GGA-PBEsol run on calcium sulphide (space group Fm-3m), same cell size and shape as CaSe finished: mean electronic relative permittivity = 4.955, long-wavelength refractive index (mean over directions) = 2.226, birefringence (extraordinary less ordinary index) = 0.000
GGA-PBEsol run on bismuth scandium oxide (space group Pm-3m), under 5 GPa pressure (remark: doubtful) finished: mean electronic relative permittivity = 10.71, long-wavelength refractive index (mean over directions) = 3.272
GGA-PBEsol run on Ga6P5As (space group P3m1), [0001], [1-100] shear strain component = +4.5% (remark: doubtful) finished: mean electronic relative permittivity = 10.82, long-wavelength refractive index (mean over directions) = 3.289
GGA-PBE run on hexagonal La2O3 (space group P-3m1) finished: mean electronic relative permittivity = 4.792 [measured: electronic permittivity 4 (from refractive index squared)]
LDA run on α-CsCl (space group Pm-3m), +0.5% biaxial strain in the (001) plane finished: mean electronic relative permittivity = 3.156 [measured: unstrained CsCl (Pm-3m): electronic permittivity 2.62]
r²SCAN+D4 run on KCl (space group Fm-3m), on the lattice of RbCl finished: mean electronic relative permittivity = 2.122, long-wavelength refractive index (mean over directions) = 1.457, birefringence (extraordinary less ordinary index) = 0.000 [measured: unstrained KCl (phase not stated): electronic permittivity 2.2 (from n squared); unstrained KCl (sylvite): refractive index 1.49 (infrared window)]
LDA run on O1-nickel(IV) oxide (space group P-3m1), (0001) biaxial strain, ε = +1.5% (remark: doubtful) finished: mean electronic relative permittivity = 14.69
GGA-PBE run on WTeO6 (space group R-3), (0001) biaxial strain, ε = +3% finished: mean electronic relative permittivity = 5.963, long-wavelength refractive index (mean over directions) = 2.442
GGA-PBE run on MgHgF4 (space group Cmmm) finished: mean electronic relative permittivity = 2.643, lowest optical phonon at the zone centre (negative if imaginary) = 48.09 cm⁻¹
GGA-PBE run on wurtzite CdS (space group P63mc), +0.75% biaxial strain in the (0001) plane (remark: doubtful) finished: mean electronic relative permittivity = 6.208, long-wavelength refractive index (mean over directions) = 2.492 [measured: unstrained CdS (P63mc): refractive index 2.5 (visible spectrum); unstrained CdS (wurtzite, P63mc): electronic permittivity 5.2 (averaged)]
GGA-PBEsol run on macedonite (lead titanium oxide), (001) biaxial strain, ε = +2.4% finished: mean electronic relative permittivity = 7.570, long-wavelength refractive index (mean over directions) = 2.751 [measured: unstrained PbTiO3 (P4mm): electronic permittivity 6.25, refractive index 2.668 (ceramic, at 633 nm)]
GGA-PBEsol run on B4As3Sb (space group Cm) (remark: doubtful) finished: mean electronic relative permittivity = 10.40, long-wavelength refractive index (mean over directions) = 3.225
LDA run on CeOTe (space group F-43m) (remark: doubtful) finished: mean electronic relative permittivity = 17.45, long-wavelength refractive index (mean over directions) = 4.177
GGA-PBEsol run on TaNbN2 (space group Imm2) (remark: doubtful) finished: mean electronic relative permittivity = 22.25, long-wavelength refractive index (mean over directions) = 4.717
GGA-PBE run on CdZnSe2 (space group P-4m2), same cell size and shape as CdZnS2 (remark: doubtful) finished: mean electronic relative permittivity = 7.314, long-wavelength refractive index (mean over directions) = 2.704
GGA-PBEsol run on CsBr (space group Fm-3m), on the lattice of RbBr finished: mean electronic relative permittivity = 2.918, long-wavelength refractive index (mean over directions) = 1.708, birefringence (extraordinary less ordinary index) = 0.000 [measured: unstrained CsBr (Pm-3m): electronic permittivity 2.78 (square of refractive index), refractive index 1.66 (typical value)]
GGA-PBE run on NaCl-type rubidium bromide finished: mean electronic relative permittivity = 2.463, long-wavelength refractive index (mean over directions) = 1.569, birefringence (extraordinary less ordinary index) = 0.000 [measured: electronic permittivity 2.36 (low temperature), refractive index 1.553 (powder, at 589 nm, grain immersion in white light)]
GGA-PBEsol run on Al4PAs3 (space group P-43m), -1% strain applied along the [001] axis (remark: doubtful) finished: mean electronic relative permittivity = 9.216, long-wavelength refractive index (mean over directions) = 3.036
GGA-PBE run on Al3BN4 (space group P-43m) finished: mean electronic relative permittivity = 4.836, long-wavelength refractive index (mean over directions) = 2.199, birefringence (extraordinary less ordinary index) = 0.000
GGA-PBEsol run on InAlN2 (space group Pmn21) (remark: doubtful) finished: mean electronic relative permittivity = 6.299, long-wavelength refractive index (mean over directions) = 2.510
GGA-PBEsol run on anti-K2NiF4-type Sr4Sb2O, [100], [001] shear strain component = +4.5% (remark: doubtful) finished: mean electronic relative permittivity = 9.742, long-wavelength refractive index (mean over directions) = 3.121
PBE+D3(BJ) run on 2H beta-gallium(II) selenide (remark: doubtful) finished: mean electronic relative permittivity = 7.901, long-wavelength refractive index (mean over directions) = 2.811 [measured: electronic permittivity 5.76 (hexagonal, along c); GaSe (phase not stated): refractive index 3 (at 514 nm)]
GGA-PBEsol run on zinc-blende scandium monophosphide finished: mean electronic relative permittivity = 8.450, long-wavelength refractive index (mean over directions) = 2.907, birefringence (extraordinary less ordinary index) = 0.000
GGA-PBEsol run on ZrSiC2 (space group P63mc) (remark: doubtful) finished: mean electronic relative permittivity = 18.09, long-wavelength refractive index (mean over directions) = 4.253